First-principles data

When hexagonal Ni2Ge [No. 194] (at 6 GPa) is calculated with WC, the mean atomic volume is 11 Å³ per atom.
When tetragonal PtIn2 [No. 140] is calculated with GGA-PBE, the mass per unit volume is 11.11 g/cm^3, the ⟨dNN⟩ is 2.857 Å, the a is 6.738 Å, the length of lattice vector c is 5.590 Å and the In-site bond length averaged over the 15 nearest neighbours is 3.308 Å. In the lab, PtIn2 (damiaoite, Fm-3m) shows a density of 10.94 g/cm³ (given as specific gravity).
When monoclinic ordered Sc0.125In0.875N [No. 12] (uniaxial [001] strain of -1%) is calculated with GGA-PBE, the a is 21.74 Å, the unit-cell parameter b is 3.329 Å, the length of lattice vector c is 5.681 Å, the mass per unit volume is 7.791 g/cm^3, the ⟨dNN⟩ is 2.318 Å and the shortest N nearest-neighbour distance is 2.292 Å.
We ran AM05 on fcc Au and found that its mean atomic volume is 17 Å³ per atom. Experiment gives it a volume of 16.96 Å³/atom (diffraction).
We ran r²SCAN on IrRh [P4/mmm] (-2.25% biaxial strain in the (001) plane) and found that its mean density of states in a window of roughly ±0.2 eV centred on EF is 1.044 states/eV per atom, its mean carrier speed at the Fermi energy is 6.429 10⁵ m/s, its strain energy is 28.40 meV/atom and its average in-plane stress (tensile positive) is -14.75 GPa.
When trigonal NiCuAl [No. 156] is calculated with GGA-PBE, the mean atomic volume is 13 Å³ per atom.
We ran HSE on monoclinic PbV2O6 [No. 12] (+1.5% isotropic strain within the (001) plane) and found that its calculated band gap Eg is 3.3 eV. When unstrained PbV2O6 (Pnma) is measured, the band gap is 2.6 eV.
When monoclinic Sr2PtPd3As4 [No. 8] (-2.4% isotropic strain within the (001) plane) is calculated with PET-MAD-S 1.6 (machine-learned potential), the mean atomic volume is 20 Å³ per atom.
We ran MS2 on tetragonal IrCo2Ag [No. 123] (remark: doubtful: it includes the strain energy of another functional's geometry) and found that its ΔEf is 0.2 eV atom⁻¹.
When trigonal ordered In0.25Ga0.75S [No. 156] is calculated with PET-OMat-S+D3(BJ) (machine-learned potential), the elastic modulus C44 is 11.20 GPa and the Poisson's ratio νH in the Hill approximation is 0.231.
When hexagonal TlIn2 [No. 191] is calculated with GGA-PBE, the mass per unit volume is 8.261 g/cm^3, the ⟨dNN⟩ is 3.228 Å, the a is 5.444 Å, the length of lattice vector c is 3.399 Å and the In-site bond length averaged over the 11 nearest neighbours is 3.424 Å.
When tetragonal HfZr2TiSe8 [No. 115] is calculated with GGA-PBE, the mean atomic volume is 24 Å³ per atom.
We ran SevenNet-0 (machine-learned potential) on VPtNi [C2/c] (+1.2% biaxial strain in the (001) plane) and found that its mean atomic volume is 13 Å³ per atom.
When orthorhombic W2C [No. 58] is calculated with GGA-PBEsol, the mean density of states in a window of roughly ±0.2 eV centred on EF is 0.501 states/eV per atom and the total energy with respect to the P-31m structure is -11.13 meV/atom.
When rock-salt HfC (-3% isotropic strain within the (001) plane) is calculated with RPBE (remark: without LO-TO splitting), the ω_max(Γ) is 503 cm⁻¹.
We ran GGA-PBE on tetragonal Fe2CoNi [No. 123] (-1% isotropic strain within the (001) plane) and found that its a is 2.862 Å, its mass per unit volume is 8.285 g/cm^3, its ⟨dNN⟩ is 2.459 Å, its shortest Co nearest-neighbour distance is 2.455 Å and its maximum first-shell bond length around cobalt is 2.862 Å.
We ran DFT-LDA on hexagonal BAs [No. 194] (-1% isotropic strain within the (0001) plane) (remark: without LO-TO splitting) and found that its ω_max(Γ) is 881 cm⁻¹. In experiments on unstrained BAs (zinc blende, F-43m), the highest zone-centre phonon is 698 cm⁻¹ (single crystal, 294 K, Raman spectroscopy).
When rhombohedral Mg6SnO7 [No. 166] is calculated with MACE-MPA-0 (machine-learned potential), the minimum optical phonon frequency ω_min at the Γ point (imaginary modes negative) is -69.46 cm⁻¹.
We ran r²SCAN on monoclinic BiVTe4 [No. 12] (remark: doubtful: it includes the strain energy of another functional's geometry) and found that its ΔEf is -0.2 eV atom⁻¹.
We ran r2SCAN+rVV10 on monoclinic FePtPdNi [No. 10] (remark: doubtful: it includes the strain energy of another functional's geometry) and found that its ΔEf is -0.2 eV atom⁻¹.
When an isolated sheet of SnO2 is calculated with PET-OMAD-S+D3(BJ) (machine-learned potential), the mean in-plane stiffness (2D Young's modulus) is 121.3 N/m.
When cubic Na2LiAlF6 [No. 225] is calculated with GGA-PBEsol, the mass per unit volume is 3.013 g/cm^3, the ⟨dNN⟩ is 1.992 Å, the a is 7.533 Å and the Al-site bond length averaged over the 6 nearest neighbours is 1.804 Å.
When trigonal LaAlSc2O6 [No. 156] is calculated with GGA-PBE, the mass per unit volume is 4.854 g/cm^3, the ⟨dNN⟩ is 2.154 Å, the a is 3.481 Å, the length of lattice vector c is 11.47 Å and the Al-site bond length averaged over the 7 nearest neighbours is 2.172 Å.
When trigonal Pd3CuSn4 [No. 164] is calculated with PET-OMat-S (machine-learned potential), the mean atomic volume is 20 Å³ per atom.
When tetragonal Sn2TiNbO6 [No. 123] is calculated with MACE-MPA-0 (machine-learned potential), the ΔEf is -2.2 eV atom⁻¹.
We ran AM05 on rhombohedral ordered Sn2.5Ge0.5C2 [No. 160] (at 10 GPa) and found that its mean density of states in a window of roughly ±0.2 eV centred on EF is 0.163 states/eV per atom.
We ran MACE-MPA-0+D3(BJ) (machine-learned potential) on tetradymite-type Sb2SeTe2 [No. 166] (+1% isotropic strain within the (0001) plane) and found that its mean atomic volume is 30 Å³ per atom. Measurements on unstrained Sb2SeTe2 (R-3m) find a volume of 30.32 Å³/atom (302 K, diffraction).
We ran r2SCAN+D3(BJ) on monoclinic ordered InTe0.5Se0.5 [No. 8] and found that its calculated minimum vertical band gap is 0.707 eV.
When rhombohedral CuFeC2O6 [No. 148] ((0001)-plane biaxial strain: -2.25%, cell clamped out of plane) is calculated with PBE+D2, the maximum site-projected spin moment is 3.656 Bohr magnetons.
We ran SCAN on Ta2NbVO10 [Pm] (remark: doubtful) and found that its electron band mass is 4.00 mₑ.
We ran DFT-LDA on monoclinic NiPS3 [No. 12] (+3.6% strain along the [010] axis, no transverse cell relaxation) (remark: not the ground state) and found that its mean density of states in a window of roughly ±0.2 eV centred on EF is 0.650 states/eV per atom and its maximum site-projected spin moment is 0.000 Bohr magnetons. Experiment gives unstrained NiPS3 (C2/m) an ordered moment of 1.05 μB (for Ni, by neutron diffraction).
We ran GGA-PBE on Mg4HfSiO8 [C2/m] (at 12 GPa) (remark: doubtful) and found that its hole conductivity effective mass (directional harmonic mean) is 3.423 mₑ.